Computed values

1. pyrolusite (manganese(IV) oxide): PW91 total DOS at the Fermi energy 0.248 states/eV per atom, largest single-site spin moment (m_max) 2.367 μB [measured: ordered moment 2.34 μB (rutile, for Mn, neutron scattering)]
2. Ta2TiC3 in P-3m1, -2.25% biaxial strain in the (11-20) plane: GGA-PBE strain along the (112̄0) plane normal 1.344 %
3. lanthanum nickel boride LaNi₃B₂ in No. 191: r²SCAN cell volume per atom 11.7 Å3/atom
4. Nb₂CN in No. 156, uniaxial ε_[11̄00] = +3.6%, ε⊥ = 0: GGA-PBEsol density of states N(E) averaged over approximately EF ± 0.2 eV 0.695 states/eV per atom, mean carrier speed at the Fermi energy 3.678 10⁵ m/s, E_strained − E_unstrained 11.71 meV per atom, uniaxial normal stress (compression negative) 7.997 GPa
5. D022 TiAl3 in I4/mmm, -2.4% uniaxial strain along [110], other dimensions held: EAM (force field) (remark: doubtful: it relaxed to a cell whose proportions differ from the given one's by over 8%) E_strained − E_unstrained 3.210 meV per atom, uniaxial normal stress (compression negative) -2.694 GPa
6. TaWMo₂ intermetallic in No. 10, -1% biaxial strain parallel to (001): EAM (force field) E_strained − E_unstrained 4.558 meV per atom, average of the two in-plane principal stresses (tension taken as positive) -4.549 GPa
7. copper gallium aluminum oxide Cu₂GaAlO₄ in No. 164: SevenNet-l3i5 (machine-learned potential) G_VRH 64.07 GPa, Young's modulus E in the Hill approximation 170.1 GPa, elastic modulus C11 239.1 GPa, elastic modulus C12 80.39 GPa, elastic modulus C13 106.0 GPa, elastic modulus C33 508.6 GPa
8. 6H-germanium carbide in No. 186, P63mc starting geometry (form 2): GGA-PBE (remark: doubtful: it includes the strain energy of another functional's geometry) E_form 0.40 eV/atom